Compound	Symmetry	Case	Method	Remark	Result	experiment
CoSn2 (cobalt distannide)	I4/mcm	+1.5% uniaxial strain along [110]	HSE	-	average volume per atom 18 Å³ per atom	unstrained CoSn2 (I4/mcm): volume = 18.42 Å³/atom (diffraction)
rubidium potassium zinc phosphide RbKZn2P2	P-3m1	-	PET-OMAD-S (machine-learned potential)	-	average volume per atom 25 Å³ per atom	-
sodium thallium indium bromide Na2TlInBr4	P2/m	+1.5% uniaxial strain along [100]	MACE-MPA-0 (machine-learned potential)	-	softest optical mode frequency at q = 0 (negative if unstable) 28.62 cm-1	-
Rb2BiSbO4	C2	+3% uniaxial strain along [100], other dimensions held	vdW-DF-cx	doubtful: it relaxed to a cell whose proportions differ from the given one's by over 8%	elastic strain energy 3.265 meV atom⁻¹; uniaxial stress σ (positive in tension) 1.629 GPa	-